α-Zn3P2 in P42/nmc / DFT-r2SCAN / average volume per atom: 18 Å³ per atom [experiment: volume = 18.59 Å³/atom (diffraction)]
orthorhombic LuTc2SiC in Cmcm / DFT-r2SCAN / average volume per atom: 15 Å³ per atom
tetragonal ErHf2Os3 in P4/mmm / DFT-r2SCAN / average volume per atom: 18 Å³ per atom
orthorhombic V2SiO4 in Imma / DFT-r2SCAN / average volume per atom: 10 Å³ per atom
tetragonal Ta2Si in I4/mcm / DFT-r2SCAN / average volume per atom: 16 Å³ per atom
YBiHf2O8 in Fmm2 / DFT-r2SCAN / average volume per atom: 12 Å³ per atom
hexagonal ErIr3B2 in P6/mmm / DFT-r2SCAN / average volume per atom: 13 Å³ per atom [experiment: ErIr3B2 (C2/m): volume = 13.11 Å³/atom (diffraction)]
cubic SrLaScSiO6 in F-43m / DFT-r2SCAN / average volume per atom: 11 Å³ per atom
hexagonal TiWC2 in P63/mmc / DFT-r2SCAN / average volume per atom: 10 Å³ per atom
Lu2HfTi3Ga3N3 in Cm / DFT-r2SCAN / average volume per atom: 15 Å³ per atom
KLiSi4N6 in Cm / DFT-r2SCAN / average volume per atom: 11 Å³ per atom
hexagonal ZrTaB4 in P6/mmm / DFT-r2SCAN / average volume per atom: 10 Å³ per atom